Simulation summary

Calculations on orthorhombic Ti$_3$MoN$_2$(100) surface (Imm2, orthorhombic) (4.1 Å thick) with PBEsol yield a density of electronic states g(E) within roughly 0.2 eV on either side of the Fermi level of 0.794 states/eV per atom. In experiments on GaSe (P-6m2), the ionisation energy is 5.4 eV (ultraviolet photoemission in ultrahigh vacuum). With PBE+D3(BJ), we obtain for a two-dimensional crystal of beta-GaSe (number of layers: 3) an E$_{vac}$ − E$_{VBM}$ of 5.30 eV. In the lab, K (bcc, Im-3m) shows a work function of 2.15 eV (thermionic). With r²SCAN, we obtain for bcc K(111) surface (7.6 Å thick) a vacuum work function of 2.11 eV. Calculations on Cl substituting for S (site 3 of 5) in Ta2Mo2S5Te3 (Cm) (1 in 10) with vdW-DF-C09 (remark: doubtful: it includes the strain energy of another functional's geometry) yield a substitutional energy of -0.34 eV. With PBE+D3(BJ), we obtain for neutral Li at an interstitial site in trigonal Cd$_4$Hg$_2$S$_3$Se$_3$ (P3m1, trigonal) (36-atom cell, μ$_i$ = μ$_i$(pure element)) (remark: doubtful: it includes the strain energy of another functional's geometry) a ΔE$_f$ of -1.08 eV. With PBE+D3(BJ), we obtain for monoclinic InAlB$_2$Sb$_4$(010) surface (Cm, monoclinic) (6.1 Å thick) (remark: doubtful: it includes the strain energy of another functional's geometry) a surface energy of 0.47 J/m². With r²SCAN, we obtain for neutral B at an interstitial site in trigonal NbVC (P3m1, trigonal) (27-atom supercell) a density of electronic states g(E) within roughly 0.4 eV on either side of the Fermi level of 0.458 states/eV per atom. When InAs (wurtzite, P63mc) is measured, the band gap is 0.44 eV (nanostructure, 300 K, polarized photocurrent spectroscopy). Calculations on wurtzite InAs(11$\bar{2}$0) surface (6.5 Å thick) with LDA yield a calculated band gap E$_g$ of 1.05 eV.